MVS run on V3Ru2 [P4/mmm, No. 123], +2% biaxial strain parallel to (110), zero out-of-plane strain finished: theoretical band gap Eg = 0.00 eV
RPA@PBEsol run on Co3Pd2Ni3 [P3m1] (remark: doubtful: it includes the strain energy of another functional's geometry) finished: E_f = 0.03 eV per atom
HSE12s run on Mg2GdCu [I4/mmm, No. 139] finished: longitudinal sound velocity vl (polycrystalline) = 3.387 km s⁻¹, polycrystalline shear wave velocity = 1.531 km s⁻¹, elastic Debye temperature θD = 184.5 K
rVV10 run on YGaI2Cl2 [P-1, No. 2], +2% biaxial strain parallel to (001), zero out-of-plane strain finished: theoretical direct gap Eg,dir = 1.823 eV
HSE06+D3 run on CB4Cl6O [R3m], +3% shear strain between [11-20] and [0001] (remark: doubtful: two programs disagree under rVV10) finished: CBM effective mass = 2.64 m0
LDA run on ZnGa2S2TeSe [P1, No. 1], uniaxial strain ε = +1.6% along [001] finished: strong-absorption onset (α = 10 μm⁻¹) = 2.246 eV, 589 nm reflectivity = 31.05 %, refractive index at 589 nm = 3.491, k (589 nm) = 0.287, refractive index at 193 nm = 1.817, k (193 nm) = 2.198
GGA-PBEsol run on aluminium(II) oxide (AlO) [Imm2, No. 44] finished: bulk elastic modulus = 106 GPa
TASK run on PbS3 [P21/m], at 1.5 GPa finished: median of the energy distribution of optical transitions = 2.337 eV
SevenNet-0 (machine-learned potential) run on Cs2AgCl [Cmcm] (remark: without LO-TO splitting) finished: ω_max(Γ) = 154 cm^-1
r²SCAN run on CoAg2 [I4/mmm] (remark: doubtful: it includes the strain energy of another functional's geometry) finished: E_f = 0.34 eV per atom
SevenNet-0 (machine-learned potential) run on Ru2CoNiSi4 [Cmmm, No. 65] finished: volume per atom = 12.0 Å³/atom
r²SCAN run on Ba2Pt4CuGe3 [P-4m2] finished: average DOS within approximately ±0.2 eV of the Fermi level = 0.541 states/eV per atom
GGA-PBEsol run on Rb4WO5 [I4, No. 79] (remark: without LO-TO splitting) finished: ω_max(Γ) = 818 cm^-1
r²SCAN run on Mn3Sb [Cmcm, No. 63] finished: volume per atom = 18.2 Å³/atom
LDA run on carbon bisulfide (CS2) [Pbcn, No. 60], at p = 1.5 GPa finished: enthalpy difference with respect to the P42/mnm structure = -12.12 meV/atom
HSE run on Ba2SrZr2PbO9 [P-3m1, No. 164] finished: a = 5.931 angstrom, lattice parameter c = 7.281 angstrom, theoretical density = 6.707 g/cm3, avg. NN distance rNN = 2.257 angstrom
HSE run on RuGa2 [Fddd, No. 70] finished: longest Ga–neighbour distance in the first coordination sphere = 2.779 angstrom
optPBE-vdW run on CoIn3 [P42/mnm], +2.25% uniaxial strain along [110] (remark: doubtful: the average over energy may be far from the value at the Fermi level itself, and can even change the other way) finished: average DOS within approximately ±0.4 eV of the Fermi level = 0.470 states/eV per atom
DSH run on spinel magnesium cobaltite finished: theoretical band gap Eg = 5.85 eV
GGA-PBEsol run on Ag2GeS3 [Cm] finished: theoretical density = 4.847 g/cm3, avg. NN distance rNN = 2.324 angstrom, a = 6.961 angstrom, lattice constant b = 11.88 angstrom, lattice parameter c = 6.795 angstrom, lattice parameter β (conventional cell) = 110.3 deg [lab value: Ag2GeS3 (orthorhombic, Cmc21): density 4.828 g/cm³ (calculated from lattice parameters, X-ray)]
GGA-PBEsol run on UCu2Si2 [P4/nmm, No. 129] finished: volume per atom = 15.2 Å³/atom [lab value: UCu2Si2 (I4/mmm): volume 15.75 Å³/atom (diffraction)]
GGA-PBEsol run on MgAuB4 [P6/mmm, No. 191] finished: volume per atom = 9.8 Å³/atom
GGA-PBEsol run on Hf5AlRh4 [P4/mmm, No. 123] finished: theoretical band gap Eg = 0.00 eV
GGA-PBEsol run on CoPt2Cu2 [P-3m1, No. 164], at the lattice parameters of CoNi2Cu2 finished: magnetization M = 0.36 Bohr magnetons per atom
GGA-PBEsol run on Nb3TiGe2Sn2 [P3m1] finished: volume per atom = 19.2 Å³/atom
GGA-PBEsol run on La6UO12 [R-3], +1% biaxial strain in the (0001) plane finished: lowest q = 0 optical phonon frequency ν_opt (minus sign if imaginary) = 87.26 cm^-1, direction-averaged optical dielectric constant = 4.681, long-wavelength index of refraction (isotropic average) = 2.163, Δn (ne − no) = -0.054
r²SCAN run on Na2H4InO4Cl [P4/nmm, No. 129] finished: E_f = -1.47 eV per atom
MACE-MPA-0 (machine-learned potential) run on PuSb [P4/mmm] finished: volume per atom = 26.7 Å³/atom [lab value: PuSb (Fm-3m): volume 30.15 Å³/atom (diffraction)]
LDA run on CsBe4Bi3 [P4/mmm, No. 123] finished: volume per atom = 23.3 Å³/atom
GGA-PBEsol run on NiAgCu6 [Pmm2] finished: volume per atom = 11.9 Å³/atom
GGA-PBEsol run on Sc4PtNi2Ge [R-3m, No. 166] finished: lowest q = 0 optical phonon frequency ν_opt (minus sign if imaginary) = 42.83 cm^-1
GGA-PBEsol run on LaGe2BiO6 [R-3m] finished: E_f = -1.60 eV per atom